With HSE06@PBE, we obtain for zirconium germanate [No. 12] a calculated band gap of 5.5 eV.
Calculations on a 2D sheet of 1T-SnSSe (4 layers) with HSE06@PBE yield a calculated band gap of 1.1 eV. In the lab, SnSSe (alloy, P-3m1) shows a band gap of 1.59 eV (nanostructure, diffuse reflectance).
Calculations on a (001) surface slab of TiLiO2 (about 8 Å thick) with HSEsol yield a calculated band gap of 0.0 eV.
With HSE06@PBE, we obtain for a (11-20)-oriented surface of ferroelectric lithium niobate (7.7 Å film) a calculated band gap of 4.8 eV. Experimentally, bulk LiNbO3 (R3c) has a band gap of 4.0 eV (approximate value).
Calculations on a (100)-oriented surface of GaInSTe [No. 31] (8.2 Å film) with HSE06@PBE yield a calculated band gap of 0.9 eV.
Calculations on a 2D sheet of antimony trisulfide [No. 62] (1 layer) with PBE+D3 yield a calculated band gap of 1.2 eV. Experiment gives bulk Sb2S3 (stibnite, Pnma) a band gap of 1.72 eV.
Calculations on the (11-20) surface of CuInSSe [R3m] (6.0 Å film) with RPBE yield a calculated band gap of 0.4 eV. When bulk CuInSSe (alloy, I-42d) is measured, the band gap is 1.2 eV.
With DFT (LDA), we obtain for MoWSe2Te2 [No. 6] a calculated band gap of 0.9 eV.